DFT results

## TiCoGe, thin (10-10)-oriented layer, thickness: approx. 10 Å, indexing: ordered cell, substitution: Pd for outermost Co
SOGGA results
density of electronic states g(E) within roughly 0.2 eV on either side of the Fermi level: 0.873 states/eV per atom

## MgYPd5AsP (P4mm)
mBEEF results
average volume per atom: 16.1 A^3/atom

## ZrMoN2 (R-3, rhombohedral), substitutional niobium impurity at the zirconium site (NbZr) (site 2 of 2), 1 of 12 replaced
TM results
remark: doubtful: it includes the strain energy of another functional's geometry
substitution energy E_sub: 0.74 eV

## InAl4AsSb4 (R3m, rhombohedral), neutral antimony monovacancy (VSb) (site 2 of 4), supercell size: 70 atoms
PBEsol results
remark: doubtful
total magnetic moment per cell: 0.427 μ_B
largest single-site spin moment (m_max): 0.043 μ_B

## LaRu2Ga2B (P4/mmm)
HSE06 results
density of electronic states g(E) within roughly 0.4 eV on either side of the Fermi level: 0.245 states/eV per atom

## Ti3TaGe2Si6 (C222, orthorhombic), neutral titanium monovacancy (VTi) (next to 4 Ge and 6 Si), 48-atom cell, μi = μi(pure element)
PET-MAD-S 1.6 (machine-learned potential) results
energy of formation: 3.67 eV

## TiSn3S6Se2 (C2, monoclinic), substitutional antimony impurity at the selenium site (SbSe), 1 of 4 replaced
r2SCAN results
a-axis length: 12.75 angstrom
lattice parameter b: 7.503 angstrom
length of lattice vector c: 7.271 angstrom
atomic volume change ΔΩ/Ω0: 1.590 %

## Sc4Pd4SnPb (P4/m, tetragonal)
PET-OMat-S (machine-learned potential) results
formation energy from the elements: -0.82 eV per atom

## InGaAl2O6 (C2/c, monoclinic), (001) surface plane, 7.8 Å thick
HSE06 results
calculated smallest valence-to-conduction band gap at the same k-point: 3.005 eV

## CuP2BiSe6 (R-3, rhombohedral)
rev-vdW-DF2 results
average volume per atom: 25.2 A^3/atom
lab value: CuP2BiSe6 (P-31c): volume = 24.57 Å³/atom (293 K, diffraction)

## Sc3Au2CuZn3 (P-62m), (10-10) surface, 6.1 Å film
vdW-DF results
remark: doubtful: it includes the strain energy of another functional's geometry
γ_surf: 1.56 J/m2

## TaNi2Te2 (Pnma, orthorhombic), two-dimensional (2D) nanosheet, 1-layer-thick film
HSE06+D3(BJ) results
remark: doubtful
workfunction: 4.53 eV